{"formula": "intermetallic Fe7Ga", "sg": "No. 139", "case": "under biaxial strain of +3% in the (110) plane", "xc": "HSE06", "volume [Å³/atom]": 12.8}
{"formula": "Ca3S2Se", "sg": "No. 164", "case": "under biaxial strain of -3.6% in the (10-10) plane", "xc": "PBEsol", "energy relative to the unstrained cell [meV/atom]": 24.24, "mean in-plane stress, positive in tension [GPa]": -4.740}
{"formula": "Ba2CuO2Br", "sg": "R-3m", "xc": "vdW-DF2", "volume [Å³/atom]": 27.9, "experiment": "volume 25.94 Å³/atom (diffraction)"}
{"formula": "magnesium silver aluminum telluride (Mg2AgAlTe4)", "sg": "No. 121", "xc": "PET-OMAD-S (machine-learned potential)", "bulk modulus [GPa]": 40}
{"formula": "Hf4SbAs3Bi4", "sg": "No. 107", "xc": "optB88-vdW", "volume [Å³/atom]": 25.6}
{"formula": "rhombohedral MoS2", "case": "2 GPa", "xc": "DD-RSH-CAM", "calculated smallest direct gap [eV]": 2.215}
{"formula": "zirconium titanium carbide (Zr3TiC)", "sg": "No. 221", "xc": "HSEsol+SOC", "density of states within about 0.2 eV of the Fermi level [states/eV per atom]": 0.933, "shear modulus (Hill average) [GPa]": 75.31, "Young's modulus (Hill average) [GPa]": 192.4, "elastic constant C11 [GPa]": 249.2, "elastic constant C12 [GPa]": 91.70, "elastic constant C44 [GPa]": 73.09}
{"formula": "cesium silver rhodium chloride (CsAg2RhCl6)", "sg": "No. 148", "xc": "r2SCAN", "static dielectric constant": 5.8}
{"formula": "gallium aluminum arsenide (Ga4Al3As7)", "sg": "No. 160", "xc": "PET-OMAD-S (machine-learned potential)", "bulk modulus [GPa]": 65}
{"formula": "calcium magnesium cadmium oxide (CaMg2CdO4)", "sg": "No. 65", "case": "under biaxial strain of +3% in the (001) plane", "xc": "vdW-DF2", "energy relative to the unstrained cell [meV/atom]": 17.30, "mean in-plane stress, positive in tension [GPa]": 6.936}
{"formula": "Lu2S2BrI", "sg": "No. 25", "xc": "SG4", "remark": "doubtful: it includes the strain energy of another functional's geometry", "formation energy [eV/atom]": -1.86}
{"formula": "tungsten titanium molybdenum telluride (WTiMo2Te8)", "sg": "No. 25", "xc": "rVV10", "volume [Å³/atom]": 26.9}